{"compound": "Zn2SiO4-II", "method": "rigid-ion Morse (force field)", "mean atomic volume [Å³ per atom]": 11.3, "expt.": "Zn2SiO4 (R-3): volume 12.46 Å³/atom (diffraction)"}
{"compound": "Mg3Sc2Os", "space_group": "P4/mmm", "method": "DFT-r2SCAN", "mean atomic volume [Å³ per atom]": 21.0}
{"compound": "tetragonal Sn3CuBa", "space_group": "I4mm", "system": "+1% (100) biaxial strain", "method": "DFT-r2SCAN", "mean atomic volume [Å³ per atom]": 27.1}
{"compound": "Sc2InYN4", "space_group": "P4mm", "method": "PET-OMAD-S+D3(BJ) (machine-learned potential)", "mean atomic volume [Å³ per atom]": 12.1}
{"compound": "4H-Ge", "system": "+1.2% (11-20) biaxial strain", "method": "GFN1-xTB (tight binding)", "mean atomic volume [Å³ per atom]": 24.7, "expt.": "unstrained Ge (Fd-3m): volume 22.63 Å³/atom (diffraction)"}
{"compound": "CuGaI4", "space_group": "C2", "method": "BEEF-vdW", "mean atomic volume [Å³ per atom]": 41.2, "expt.": "CuGaI4 (I-4): volume 35.91 Å³/atom (diffraction)"}
{"compound": "rhombohedral SnBaK2I6", "space_group": "R3", "system": "ε_[11-20] = -1.6%, uniaxial", "method": "MACE-MPA-0 (machine-learned potential)", "mean atomic volume [Å³ per atom]": 50.4}
{"compound": "BaZnOSe", "space_group": "P63mc", "method": "r²SCAN+D3(BJ)", "mean atomic volume [Å³ per atom]": 22.7}
{"compound": "orthorhombic AuV5", "space_group": "Cmmm", "method": "SevenNet-l3i5 (machine-learned potential)", "mean atomic volume [Å³ per atom]": 14.2}
{"compound": "orthorhombic ZrTaC2", "space_group": "Pmmn", "method": "DFT-r2SCAN", "mean atomic volume [Å³ per atom]": 12.0}
{"compound": "cubic BiAu4Sr4Sb3", "space_group": "P-43m", "method": "DFT-r2SCAN", "mean atomic volume [Å³ per atom]": 29.1}
{"compound": "rhombohedral SrSb2SnO6", "space_group": "R3", "system": "ε_[0001] = +3%, uniaxial", "method": "DFT-r2SCAN", "remark": "doubtful", "mean atomic volume [Å³ per atom]": 18.5}
{"compound": "KNaMg2Si4O10F2", "space_group": "C2/m", "system": "-3% uniaxial strain along [100]", "method": "PET-MAD-S 1.6 (machine-learned potential)", "mean atomic volume [Å³ per atom]": 11.9, "expt.": "unstrained KNaMg2Si4O10F2 (C2/m): volume 12.02 Å³/atom (diffraction)"}
{"compound": "Bi2O2Se", "space_group": "I4/mmm", "system": "-1.5% biaxial strain in the (110) plane", "method": "SCAN+rVV10", "mean atomic volume [Å³ per atom]": 18.0, "expt.": "unstrained Bi2O2Se (I4/mmm): volume 18.49 Å³/atom (diffraction)"}
{"compound": "tetragonal ZrSrO3", "method": "r²SCAN+D3(BJ)-ATM", "mean atomic volume [Å³ per atom]": 13.8, "expt.": "ZrSrO3 (Pnma): volume 13.79 Å³/atom (diffraction)"}
{"compound": "SrMg2PtGa", "space_group": "I4mm", "method": "PET-OMAD-S (machine-learned potential)", "mean atomic volume [Å³ per atom]": 22.5}
{"compound": "cubic PtHfSi", "space_group": "F-43m", "system": "ε_[001] = -1%, uniaxial", "method": "DFT-PBEsol", "mean atomic volume [Å³ per atom]": 18.4, "expt.": "unstrained PtHfSi (Pnma): volume 15.91 Å³/atom (diffraction)"}
{"compound": "Cu2CdGeS2Te2", "space_group": "Fmm2", "method": "PET-OMat-S (machine-learned potential)", "mean atomic volume [Å³ per atom]": 24.6}
{"compound": "monoclinic ordered Sr0.5Ca0.5N2", "space_group": "C2", "system": "ε_[010] = +2%, uniaxial", "method": "WC", "mean atomic volume [Å³ per atom]": 13.8}
{"compound": "monoclinic Hf2ScLuGe8", "space_group": "Cm", "method": "DFT-HSE06", "mean atomic volume [Å³ per atom]": 18.5}
{"compound": "D019 Co3W", "system": "+3% (10-10) biaxial strain", "method": "EAM (force field)", "mean atomic volume [Å³ per atom]": 12.5, "expt.": "unstrained Co3W (P63/mmc): volume 11.69 Å³/atom (diffraction)"}
{"compound": "trigonal Cu2CdBaP2", "space_group": "P-3m1", "method": "DFT-HSE06", "mean atomic volume [Å³ per atom]": 19.5}
{"compound": "rhombohedral ScLi2O6Cl", "space_group": "R-3", "method": "SCAN+rVV10", "mean atomic volume [Å³ per atom]": 9.0}
{"compound": "tetragonal BCl", "space_group": "P4_2/nmc", "method": "rVV10", "mean atomic volume [Å³ per atom]": 20.9, "expt.": "volume 22.29 Å³/atom (diffraction)"}